Q: What does DFT-PBEsol give for Ag9InSn2 in P-6m2 (+3% biaxial strain in the (0001) plane)?
A: The volume is 19.2 Å³/atom.

Task: estimate the DFT-PBEsol result for trigonal Sr₃Pb₃N₂Bi₂ in P3̄m1 (at 4 GPa).
Answer: volume 24.8 Å³/atom

Q: What does DFT-r2SCAN give for AgCd2AlSe4 in Pmm2?
A: The volume is 27.0 Å³/atom.

Task: estimate the PET-OMat-S (machine-learned potential) result for orthorhombic Mn-Fe-Pd-Ni compound MnFe₂PdNi₂ in Pmmm (at 1.5 GPa).
Answer: volume 11.5 Å³/atom

Q: What does DFT-HSE06 give for trigonal B₂Al₄As₅P in P3m1?
A: The volume is 19.3 Å³/atom.

Q: What does DFT-PBEsol give for BaAg2O2 in I41/amd?
A: The volume is 18.1 Å³/atom.

Task: estimate the PET-OMat-S (machine-learned potential) result for monoclinic ordered Sn₀.₅Ge₀.₅Se₀.₂₅S₀.₂₅Te₀.₅ in Pm (at 3 GPa).
Answer: volume 25.7 Å³/atom

Task: estimate the DFT-PBEsol result for Ga5PAs3Sb in Imm2.
Answer: volume 23.2 Å³/atom

Task: estimate the DFT-PBEsol result for monoclinic Co-Pd-In compound CoPd₄In₃ in P2/m (-0.8% biaxial strain in the (001) plane).
Answer: volume 15.8 Å³/atom

Q: What does PET-OMat-S (machine-learned potential) give for Rh3PtCu4 in P2/m (at 8 GPa)?
A: The volume is 12.8 Å³/atom.

Q: What does DFT-r2SCAN give for monoclinic potassium silver mercury sulfide KAgHgS₂ in C2/m (-3% biaxial strain in the (010) plane)?
A: The volume is 25.7 Å³/atom.

Q: What does PET-OMat-S (machine-learned potential) give for rhombohedral tungsten titanium molybdenum carbide WTi₂Mo₂C₅ in R3m (-2.4% biaxial strain in the (0001) plane)?
A: The volume is 10.1 Å³/atom.

Task: estimate the MACE-MPA-0 (machine-learned potential) result for orthorhombic Ti-Ru-Al compound TiRu₄Al₃ in Fmmm.
Answer: volume 13.9 Å³/atom

In the lab, unstrained MgMoN2 (P63/mmc) shows a volume of 9.68 Å³/atom (298 K, diffraction).
Q: What does CHGNet 0.3.0+D3(BJ) (machine-learned potential) give for layered hexagonal MgMoN₂ (+0.5% uniaxial strain along [11-20])?
A: The volume is 9.6 Å³/atom.

Q: What does DFT-PBEsol give for tetragonal Al₄BSb₅ in I4̄m2?
A: The volume is 26.9 Å³/atom.

Task: estimate the rev-vdW-DF2 result for Mo3S2Se4 in Cm (+2.25% biaxial strain in the (001) plane).
Answer: volume 20.3 Å³/atom

Task: estimate the DFT-PBEsol result for wolframite-type ScNbO4 in P2/c.
Answer: volume 11.5 Å³/atom

Q: What does PET-OMat-S (machine-learned potential) give for orthorhombic Ir-Co-Ni compound IrCo₆Ni₅ in Cmmm (+4.5% uniaxial strain along [001]) (remark: doubtful: it relaxed to a cell whose proportions differ from the given one's by over 8%)?
A: The volume is 11.4 Å³/atom.

Q: What does DFT-PBEsol give for rhombohedral PbSi₈C in R3m?
A: The volume is 19.5 Å³/atom.

Q: What does DFT-r2SCAN give for ScInCS in P2/m (+1.5% uniaxial strain along [001])?
A: The volume is 16.2 Å³/atom.

Task: estimate the TM result for monoclinic palladium telluride PdTe₅ in C2/m.
Answer: volume 27.8 Å³/atom

Q: What does DFT-r2SCAN give for rhombohedral Sn₄HgSe₂Te₃ in R3m?
A: The volume is 29.5 Å³/atom.

Q: What does DFT-r2SCAN give for Ga5P3Se3 in Pmm2?
A: The volume is 22.4 Å³/atom.

Task: estimate the DFT-HSE06 result for tetragonal Y-Pt-In compound Y₂Pt₂In in P4/mbm.
Answer: volume 22.0 Å³/atom